* Fe5Pt4Ni (space group Pmmm), +2.4% biaxial strain in the (001) plane: r2SCAN meta-GGA mean atomic volume 14 Å³ per atom
* ordered Ga0.5Al1.5NP (space group P3m1, no. 156), biaxially strained by -1.5% in the (11-20) plane: MACE-MPA-0 (machine-learned potential) mean atomic volume 15 Å³ per atom
* SrAg6Sn2 (space group P4/mmm, no. 123): SevenNet-l3i5 (machine-learned potential) (remark: doubtful: it relaxed to a cell whose proportions differ from the given one's by over 8%) mean atomic volume 23 Å³ per atom
* Sb2Se2Te (space group R3m, no. 160): PBEsol+D3(BJ) mean atomic volume 27 Å³ per atom [measured: volume 28.79 Å³/atom (diffraction)]
* NbNi (space group Pmma, no. 51), +2.4% uniaxial strain parallel to [001]: TM mean atomic volume 14 Å³ per atom
* Pb2BiTaO6 (space group P4/mmm, no. 123), at 8 gigapascals: MACE-MPA-0 (machine-learned potential) mean atomic volume 15 Å³ per atom
* Ti2WAl2 (space group C2/m), at 5 GPa: HSEsol mean atomic volume 15 Å³ per atom
* Nb3Co2Cu2 (space group I4/mmm, no. 139), at 3 gigapascals: DFT (PBEsol) mean atomic volume 14 Å³ per atom
* In2Al3As4P (space group I-4m2): HSE06 hybrid DFT mean atomic volume 24 Å³ per atom
* KPH (space group P1): r2SCAN meta-GGA mean atomic volume 25 Å³ per atom
* NbO2 (space group Fmm2): r2SCAN+D3(BJ) mean atomic volume 12 Å³ per atom [measured: NbO2 (I41/a): volume 11.71 Å³/atom (diffraction)]
* Zr2TiCo3Cu6 (space group Fmmm, no. 69), biaxially strained by -0.8% in the (001) plane: DFT (PBEsol) mean atomic volume 13 Å³ per atom
* SrPdCl6 (space group R-3m, no. 166): HSE06+D3 (remark: doubtful: it relaxed to a cell whose proportions differ from the given one's by over 8%) mean atomic volume 27 Å³ per atom
* CuGe4Se3Te2 (space group I4mm, no. 107): DFT (PBEsol) mean atomic volume 22 Å³ per atom
* wakefieldite (YVO4), biaxially strained by +2% in the (100) plane: DFT (PBEsol) mean atomic volume 13 Å³ per atom [measured: unstrained YVO4 (I41/amd): volume 13.28 Å³/atom (diffraction)]
* Ti (space group Pm-3n, no. 223): MACE-MPA-0 (machine-learned potential) mean atomic volume 17 Å³ per atom [measured: Ti (P63/mmc): volume 17.66 Å³/atom (diffraction)]
* Ag4Au4Al (space group Cm, no. 8), biaxially strained by -1% in the (001) plane: EAM (force field) mean atomic volume 17 Å³ per atom
* WPt7 (space group I4/mmm, no. 139): EAM (force field) mean atomic volume 15 Å³ per atom
* Ga2SnGeO7 (space group Cm, no. 8): SG4 mean atomic volume 12 Å³ per atom
* I3F (space group Cmc2_1, no. 36): r2SCAN+D3(BJ) mean atomic volume 36 Å³ per atom
* Ga3AlBP5 (space group R3m, no. 160): DFT-LDA mean atomic volume 18 Å³ per atom
* Ta3Cu4 (space group I4/mmm, no. 139): DFT-LDA mean atomic volume 14 Å³ per atom
* ordered AgCdIn0.5Ga0.5 (space group Pm, no. 6): r2SCAN meta-GGA mean atomic volume 20 Å³ per atom
* MnCoB2 (space group Pmc2_1, no. 26), at 4 gigapascals: HSE06 hybrid DFT (remark: doubtful: the cell isn't fully relaxed) mean atomic volume 8 Å³ per atom